{"formula": "MgHg4S5", "sg": "I-4m2", "xc": "PET-OMat-S (machine-learned potential)", "bulk modulus [GPa]": 50}
{"formula": "tetragonal AgCu2Sn", "sg": "#123", "xc": "GGA-PBE", "bulk modulus [GPa]": 97}
{"formula": "tetragonal Sr2PbTiO6", "sg": "#123", "xc": "GGA-PBE", "bulk modulus [GPa]": 133}
{"formula": "monoclinic ordered Sn0.5Si0.5O2", "sg": "#5", "xc": "MACE-MPA-0 (machine-learned potential)", "bulk modulus [GPa]": 35}
{"formula": "face-centered cubic rhodium metal", "lab value": "bulk modulus = 276 GPa (fcc, 298 K, annealed)", "xc": "DFT-LDA", "bulk modulus [GPa]": 323}
{"formula": "rhombohedral Hf2Ti2CN3", "sg": "#166", "xc": "SevenNet-l3i5 (machine-learned potential)", "bulk modulus [GPa]": 255}
{"formula": "LuMnCo", "sg": "Imma", "xc": "SevenNet-0 (machine-learned potential)", "remark": "not the ground state", "bulk modulus [GPa]": 84}
{"formula": "monoclinic Ga4Al2N5Sb", "sg": "#6", "xc": "GGA-PBEsol", "bulk modulus [GPa]": 121}
{"formula": "vacancy-ordered double perovskite rubidium hexachlorotitanate", "sg": "#225", "xc": "BLYP", "bulk modulus [GPa]": 12}
{"formula": "anatase-type tin dioxide", "sg": "#141", "lab value": "SnO2 (P42/mnm): bulk modulus = 212.3 GPa (adiabatic)", "xc": "SevenNet-0 (machine-learned potential)", "bulk modulus [GPa]": 135}
{"formula": "rhombohedral CaHfO2", "sg": "#160", "xc": "MACE-MPA-0 (machine-learned potential)", "bulk modulus [GPa]": 71}
{"formula": "orthorhombic scandium niobate", "sg": "#65", "xc": "MACE-MPA-0 (machine-learned potential)", "bulk modulus [GPa]": 173}
{"formula": "cubic LiBaCl3", "sg": "#221", "xc": "GGA-PBEsol", "bulk modulus [GPa]": 39}
{"formula": "hexagonal Mn3Rh2Al3", "sg": "#187", "xc": "SevenNet-0 (machine-learned potential)", "bulk modulus [GPa]": 138}
{"formula": "Mn2CoO3", "sg": "P-3m1", "xc": "SevenNet-l3i5 (machine-learned potential)", "bulk modulus [GPa]": 140}
{"formula": "tetragonal Ti2CoAl", "sg": "#123", "xc": "EAM (force field)", "remark": "doubtful: it relaxed to a cell whose proportions differ from the given one's by over 8%", "bulk modulus [GPa]": 122}
{"formula": "trigonal ordered In0.5Al0.5P", "sg": "#156", "xc": "GFN1-xTB (tight binding)", "bulk modulus [GPa]": 69}
{"formula": "trigonal tin nitride", "sg": "#159", "lab value": "Sn3N4 (γ, spinel, Fd-3m): bulk modulus = 149 GPa (equation of state)", "xc": "PET-OMAD-S (machine-learned potential)", "bulk modulus [GPa]": 128}
{"formula": "Ir2Hg2O7", "sg": "Fd-3m", "xc": "MACE-MPA-0 (machine-learned potential)", "bulk modulus [GPa]": 160}
{"formula": "hexagonal indium monoselenide", "sg": "#194", "lab value": "InSe (3-layer polytype, R3m): bulk modulus = 24 GPa (single crystal, single-crystal X-ray diffraction under pressure)", "xc": "vdW-DF-cx", "bulk modulus [GPa]": 52}
{"formula": "rock-salt hafnium nitride", "sg": "#225", "lab value": "bulk modulus = 306 GPa (rock salt, from single-crystal elastic constants)", "xc": "GGA-PBE", "bulk modulus [GPa]": 272}
{"formula": "YAl3N4", "sg": "Pm-3m", "xc": "r2SCAN meta-GGA", "bulk modulus [GPa]": 219}
{"formula": "Li3As", "sg": "Pm-3m", "xc": "PET-OMAD-S (machine-learned potential)", "bulk modulus [GPa]": 43}
{"formula": "trigonal Cd3S2Se", "sg": "#164", "xc": "r2SCAN meta-GGA", "bulk modulus [GPa]": 78}
{"formula": "rhombohedral yttrium indium oxide", "sg": "#155", "xc": "GGA-PBEsol", "bulk modulus [GPa]": 156}
{"formula": "monoclinic Zr2SnPtS8", "sg": "#15", "xc": "PET-OMat-S (machine-learned potential)", "bulk modulus [GPa]": 35}
{"formula": "tetragonal Pb2HfTiO6", "sg": "#99", "xc": "r2SCAN meta-GGA", "bulk modulus [GPa]": 121}
{"formula": "rhombohedral indium(III) telluride", "sg": "#166", "case": "at 4.5 GPa", "xc": "PBE+D3(BJ)", "bulk modulus [GPa]": 67}
{"formula": "cubic Ti3InN4", "sg": "#221", "xc": "PET-MAD-S 1.6 (machine-learned potential)", "bulk modulus [GPa]": 258}
{"formula": "orthorhombic Hf2TiNbN4", "sg": "#74", "case": "Imma order with 62% unlike pairs", "xc": "PET-MAD-S 1.6 (machine-learned potential)", "bulk modulus [GPa]": 235}
{"formula": "Li2CdSiTe4", "sg": "I-4", "xc": "GGA-PBE", "bulk modulus [GPa]": 25}
{"formula": "ScBi", "sg": "Fm-3m", "case": "on the lattice of ScSb", "xc": "PET-OMAD-S (machine-learned potential)", "bulk modulus [GPa]": 83}